First-principles data

| Compound | Space group | System | experiment | Method | Computed electronic band gap [eV] |
|---|---|---|---|---|---|
| KTP-type TiRbPO₅ | - | at 10 GPa | TiRbPO5 (Pna21) at ambient pressure: optical gap = 3.35 eV (along b, polarized transmission) | LDA+U | 3.81 |
| SnZrS₂Se₂ | - | sheet, biaxial in-plane strain ε = -1% | - | PBEsol | 0.00 |
| CaZrN2 | R-3m | - | - | HSE06 | 1.42 |
| La2Zr2O7 | Fd-3m | +2.4% biaxial strain in the (111) plane, other dimensions held | - | HSE06 | 5.62 |
| PtHf₂S₂Se₄ | #8 | - | - | evGW0@r2SCAN | 1.77 |
| TaNbSe | P4mm | P4mm order with 54% unlike pairs | - | HSE06+D3(BJ) | 0.00 |
| Al₈Cu | #139 | +1% equibiaxial strain in (001) | - | HSEsol | 0.00 |
| Ga₄CoSc₅ | #123 | - | - | HSE06 | 0.00 |